formula	symmetry	case	method	remark	result	measured
Ba2 O6 Pb1 Zr1	No. 123	-1% uniaxial strain parallel to [001]	r²SCAN	-	electron band mass 0.23 m0	-
Sc2Ge2Te5	P-3m1	+3% biaxial strain in the (0001) plane, other dimensions held	rev-vdW-DF2	doubtful: the result may have an error that comes from the set-up or the analysis	electron band mass 0.46 m0	-
ordered MoSe1.5Te0.5	No. 156	+1% (0001) biaxial strain, out-of-plane dimension fixed	GW (G₀W₀@PBE)	-	computed energy band gap 0.98 eV	MoSe1.5Te0.5 (alloy, P63/mmc): optical gap = 1.42 eV (1 layer, photoluminescence peak)
SnSiO4	Cmmm	on the lattice of SnGeO4	HSE06@PBE	-	computed direct band gap 2.532 eV	-
In1 O3 Sc1	No. 146	-	PBEsol	-	mean atomic volume 12.9 Å^3/atom	-
titanium monosilicide	No. 65	ε_biax = +2.4% in the (100) plane	r²SCAN	-	computed energy band gap 0.00 eV	unstrained TiSi (Pnma): band gap = 0 eV (metallic, no gap)
Bi3 Li2 Na1 S6	No. 12	ε_biax = +3% in the (010) plane	HSE06	-	computed energy band gap 2.05 eV	-
ScBN2	Aem2	-	LDA	doubtful: it includes the strain energy of another functional's geometry	E_form -1.74 eV/atom	-
O8 Si2 Ta1 Zr1	No. 38	P = 1.5 GPa	PBEsol	-	mean atomic volume 10.8 Å^3/atom	-
Sb1 W1	No. 194	using the CrSb cell parameters	RPBE	-	average DOS within approximately ±0.2 eV of the Fermi level 1.085 states/eV per atom	-
Al2 La1 O6 Y1	No. 155	ε_biax = -2.4% in the (0001) plane	PBEsol	-	computed energy band gap 4.40 eV	-
Au7 Rb4 Sn2	No. 166	+0.75% uniaxial strain parallel to [0001]	r2SCAN+D3(BJ)	-	average DOS within approximately ±0.4 eV of the Fermi level 0.244 states/eV per atom	-
Ca2GaSn	Amm2	-	rev-vdW-DF2	-	average DOS within approximately ±0.2 eV of the Fermi level 0.330 states/eV per atom; Fermi-surface average of vF 4.340 10⁵ m/s	-
ordered W0.5Mo0.5Se2	-	sheet	GFN1-xTB (tight binding)	-	lowest zone-center optical phonon frequency (negative if imaginary) 88.28 cm⁻¹	-
GaAlAsSb	P3m1	on the lattice of GaAlPSb	LDA	without LO-TO splitting	highest phonon wavenumber at q = 0 (without LO–TO splitting) 356 cm⁻¹	-
lithium metaphosphate	No. 160	-	PBE+D3(BJ)	-	E_form -1.99 eV/atom	LiPO3 (monoclinic, P2/c): formation enthalpy = -1254.8 kJ/mol (298 K)